Calculated properties

1. Hf2WMo3N6 (P3m1), -0.75% biaxial strain in the (0001) plane: PET-OMAD-S (machine-learned potential) strain energy Es 1.770 meV per atom, average in-plane stress (σxx + σyy)/2 (tensile > 0) -3.821 GPa
2. TaHfS3Se (P3m1): PBE+D3(BJ) bulk modulus K 44 GPa
3. Mo2ReTaP4 (Pmm2), +2% biaxial strain parallel to (001): GGA-PBEsol near-Fermi-level density of states (DOS, window half-width ≈ 0.2 eV) 0.435 states/eV per atom
4. Ge2SeS, nanosheet: HSEsol calculated smallest valence-to-conduction band gap at the same k-point 1.517 eV
5. α-Ga: r²SCAN volume per atom 19.4 Å³/atom; vs measured: volume = 19.47 Å³/atom (diffraction)
6. TiAgSc2N4 (P-6m2): PET-MAD-S 1.6 (machine-learned potential) lowest optical-branch frequency at the BZ center (negative for an imaginary mode) 93.39 cm^-1
7. AlCuSe2 (Amm2), +1% biaxial strain parallel to (001): rev-vdW-DF2 volume per atom 20.7 Å³/atom; vs measured: unstrained AlCuSe2 (I-42d): volume = 21.54 Å³/atom (diffraction)
8. anti-CdCl2-type Cs2O (R-3m): PBE+D3(BJ) mean high-frequency relative permittivity 4.516, direction-averaged n(0) 2.125
9. MgGeAs2 (P3m1): SCAN volume per atom 25.1 Å³/atom
10. HfZrPb2O6 (Pmm2), +2% biaxial strain parallel to (001): GGA-PBEsol conduction-band effective mass 0.33 mₑ
11. MnFeCoPd (Amm2), +3% biaxial strain in the (001) plane: GGA-PBE volume per atom 13.7 Å³/atom
12. tetragonal ZrOS (P4/nmm), +1.5% biaxial strain in the (001) plane: PET-OMat-S (machine-learned potential) volume per atom 14.2 Å³/atom; vs measured: unstrained ZrOS (P213): volume = 15.40 Å³/atom (diffraction)
13. TiSiC2 (P3m1), +1% biaxial strain parallel to (0001): GGA-PBEsol ε(0) 19.6
14. TeMoO6 (Cmmm): GGA-PBE conduction-band effective mass 0.39 mₑ
15. ZrHf (P-6m2), -1.5% biaxial strain parallel to (0001): GGA-PBEsol volume per atom 21.6 Å³/atom
16. BaCu2PBr (I4mm): GGA-PBE a-axis length 4.146 Å, unit-cell edge length c 14.45 Å, ρ 5.016 g/cc, mean nearest-neighbor separation 2.705 Å, shortest P–X distance (X in the first shell) 2.233 Å, d_max from P to its first coordination shell 2.233 Å
17. Sn2Ru3 (R-3m): SCAN (remark: doubtful: it includes the strain energy of another functional's geometry) heat of formation 0.08 eV atom⁻¹
18. YTl3 (Pm-3m), on the lattice of YIn3: r²SCAN near-Fermi-level density of states (DOS, window half-width ≈ 0.2 eV) 0.417 states/eV per atom
19. Mo2W2S5Se3 (P3m1), +1.5% biaxial strain parallel to (0001): PBE+D3(BJ) a-axis length 3.246 Å, unit-cell edge length c 24.55 Å, ρ 7.092 g/cc, mean nearest-neighbor separation 2.458 Å, shortest S–X distance (X in the first shell) 2.419 Å, d_max from S to its first coordination shell 2.423 Å
20. ReO3-type WO3: GGA-PBE arithmetic mean of the Voigt and Reuss shear moduli 127.1 GPa, E_VRH 322.7 GPa, ΔE relative to P4/ncc 31.57 meV per atom, VRH Poisson's ratio 0.269, aggregate compressional wave velocity VP 7.653 km s⁻¹
21. GePb3 (P-4m2): GGA-PBE calculated E_gap 0.00 eV
22. layered LiNiO2 (R-3m), +0.75% biaxial strain in the (0001) plane: GGA-PBE a-axis length 2.918 Å, unit-cell edge length c 14.13 Å, ρ 4.668 g/cc, mean nearest-neighbor separation 2.019 Å, shortest O–X distance (X in the first shell) 1.979 Å, d_max from O to its first coordination shell 2.138 Å; vs measured: unstrained LiNiO2 (R-3m): density = 4.8 g/cm³; unstrained LiNiO2 (α-NaFeO2 type, R-3m): a = 2.877, c = 14.199 Å (powder, 2.0% Ni in Li layer, XRD Rietveld refinement)
23. SnO, sheet, +1.5% uniaxial strain in its plane, at right angles to a shortest lattice vector: PET-OMat-S (machine-learned potential) strain energy Es -0.026 meV per atom, uniaxial stress (tension positive) 0.014 N/m
24. Al3Sb2P (Cmc2_1): GGA-PBEsol (remark: without LO-TO splitting) highest phonon wavenumber at q = 0 (without LO–TO splitting) 413 cm^-1